Computed values

* ordered Ta0.2Nb0.8P (space group Amm2): PET-OMat-S (machine-learned potential) lowest zone-centre optic mode frequency (negative when imaginary) 68.79 cm⁻¹
* ordered Zr0.5Ti0.5Cu (space group Cm), +0.5% [001] uniaxial strain: DFT-LDA density of states within about 0.4 eV of the Fermi energy 1.012 states/eV per atom, largest single-site spin moment (m_max) 0.000 μB
* rock-salt chromium(III) nitride, -3% uniaxial deformation along [111], cell otherwise fixed: DFT (PBE) (remark: not the ground state; doubtful) strain-induced change in total energy 7.585 meV/atom
* NaInF4 (space group R-3m): SevenNet-0 (machine-learned potential) (remark: without LO-TO splitting) highest Γ-point phonon frequency 451 cm⁻¹
* dhcp aluminium (space group P63/mmc): r2SCAN meta-GGA V/N 16.0 Å³ per atom [observed: Al (Fm-3m): volume = 16.41 Å³/atom (diffraction)]
* SnHg2S3 (space group Immm): DFT (PBE) density of states within about 0.2 eV of the Fermi energy 0.262 states/eV per atom
* InGaPSb (space group Pmm2), (001) plane strained biaxially by -2.4%: DFT (PBE) maximum first-shell Sb–neighbour separation r_max 2.788 Å, strain perpendicular to the (001) plane 2.182 %
* Sr2TiPbO6 (space group Fm-3m): MACE-MPA-0 (machine-learned potential) formation energy from the elements -2.52 eV per atom
* ZrSiC2 (space group P63mc): WC calculated band-gap energy 0.64 eV
* 6H-carborundum, relaxed from P63mc polymorph 2: DFT (PBE) formation energy from the elements -0.24 eV per atom [observed: formation enthalpy = -65.2 kJ/mol (6H, 298 K)]
* CdNiO2 (space group R-3m): DFT (PBE) D_calc 7.468 g/cm³, ⟨dNN⟩ 2.195 Å, a-axis length 3.168 Å, lattice parameter c 15.59 Å, mean distance d_avg of the 6 nearest atoms from the Cd site 2.356 Å
* ZrSi3O8 (space group R3m): revPBE calculated band-gap energy 4.89 eV
* Sc2AlN3 (space group P-3m1): HSEsol calculated band-gap energy 1.42 eV
* Li2PdH4 (space group I4/mmm), (001) plane strained biaxially by +1.5%: DFT (PBE) εs 10.3
* InGaO3 (space group R-3), at 16 GPa: DFT (PBEsol) reciprocal of the direction-averaged inverse hole effective mass 2.342 m0
* SnGe2Te3 (space group P1), P1 order with 50% unlike pairs: DFT (PBE) formation energy from the elements -0.15 eV per atom
* LiAlPI (space group P63mc), +2% biaxial strain in the (0001) plane, other dimensions held: DFT (PBEsol) ⟨dNN⟩ 2.441 Å, shortest center-to-vertex distance in the Li coordination polyhedron 2.507 Å, maximum first-shell Li–neighbour separation r_max 2.507 Å
* Janus SnSSe: r2SCAN+D3(BJ)-ATM V/N 24.9 Å³ per atom
* zinc-blende gallium monoarsenide (space group F-43m), (001) plane strained biaxially by -3%: revPBE lowest zone-centre optic mode frequency (negative when imaginary) 262.5 cm⁻¹
* wurtzite Si0.5Ge0.5 (space group P63mc), at 4 GPa: HSE06@PBE calculated direct gap Eg,dir 1.308 eV
* ordered ZnTe0.75Se0.25 (space group P-43m): revTPSS electron band mass 0.10 m0
* Bi3Te2Se (space group P3m1): PBE+D3(BJ) formation energy from the elements -0.23 eV per atom
* tetragonal PbTiO3 (space group P4mm), +1% biaxial strain in the (001) plane: PET-MAD-S 1.6 (machine-learned potential) (remark: doubtful: it relaxed to a cell whose proportions differ from the given one's by over 8%) strain-induced change in total energy 1.144 meV/atom, direction-averaged in-plane stress σip (positive for tension) 1.393 GPa
* YSc3AlN5 (space group Cm): PET-OMAD-S (machine-learned potential) V/N 11.3 Å³ per atom